crystal; symmetry; system; experiment; theory; remark; calculated bandgap [eV]
In2Ga2P2AsSb; #5; -; -; HSE06; -; 0.93
Ruddlesden-Popper strontium orthotitanate; #139; -; band gap 3.25 eV (powder, photoelectrochemical photocurrent spectrum); r2SCANh; -; 3.24
CaCdOS; #186; at the lattice parameters of CaZnOS; -; TM; -; 2.13
strontium pyrovanadate; #12; -; Sr2V2O7 (P-1): band gap 2.97 eV (powder, UV-visible absorption edge); sX-LDA; -; 4.90
Mg2Hf4CN; #164; -; -; HSE06; -; 0.00
HgInAsS; #160; -; -; B1WC; doubtful: the run may have ended in a false, metastable or unconverged electronic or spin state; 0.00
ordered Ba0.5Sr0.5Te; #123; -; -; HSE06; -; 2.38
HgMg4SeTe4; #8; P = 4.5 GPa; -; HSE06; -; 2.39
Hf4Ru3Zn; #123; -; -; HSE06; -; 0.00
Au2InGa2; #194; -; -; optB86b-vdW; -; 0.00
Ca3Cu2O4Cl2; #139; ε_biax = -2% in the (100) plane; unstrained Ca3Cu2O4Cl2 (I4/mmm): band gap 1.4 eV (single crystal, 77 K, scanning tunnelling spectroscopy); LDA; -; 0.00
BeO; P42/mnm; -1% uniaxial strain along [100]; unstrained BeO (P63mc): band gap 10.4 eV; r2SCAN; -; 8.09
In6GaAlN8; #156; ε_biax = +1.2% in the (0001) plane; -; PBEsol; -; 0.31
ZnGeTe; #156; -; -; LDA; -; 0.00
SiMnSe4; C2/m; on the lattice of TiMnSe4; -; r2SCAN+rVV10; -; 0.00
Ba2Bi2O5; #14; uniaxial strain ε = +1.5% along [010]; -; r2SCANh; -; 2.86
ZrCoGe2; #129; -; -; HSEsol; -; 0.00
C26H16Se2; #14; -; -; HSE06+D3; -; 2.88
La8Pt2Se2TeS3; #12; (100) in-plane biaxial strain of -2.25%, no out-of-plane cell relaxation; -; HSE06; -; 0.00
Pd8Sn3; C2/m; -; -; WC; -; 0.00
Mo2GaC; #166; -; Mo2GaC (MAX phase): band gap 0 eV (a metal, no gap); HSE12s; -; 0.00
CsK3Cl8F4; I4/mmm; -; -; CAM-B3LYP; -; 7.42
ordered Sc4.5In1.5N; #164; -; -; HSE06; -; 0.00
GaVO4; I41/a; -; -; SCAN; -; 2.44
InCuO; P21/m; at 4.5 GPa; -; HSE06; -; 0.00
magnesium boron nitride; #123; uniaxial strain ε = +1.5% along [001]; -; vdW-DF2; -; 0.48
In6Al2Sb3As5; #160; P = 4 GPa; -; PBEsol; -; 0.00
TaPt2S2Se4; #156; -; -; r2SCAN+D3(BJ); -; 0.00
Chevrel-phase Mo3Te4; -; ε_biax = +1.6% in the (11-20) plane; unstrained Mo3Te4 (hR15, R-3): band gap 0 eV (a metal, no gap); BEEF-vdW; -; 0.00
C12H16Cl2AuN4O2; P-1; at 8 GPa; -; HSE06+D3(BJ); -; 0.00
Y3P2; R-3m; -; -; HSE06; -; 0.00
SrGe2I6; #12; ε_biax = +1% in the (001) plane; -; GW (G₀W₀@r2SCAN); -; 3.36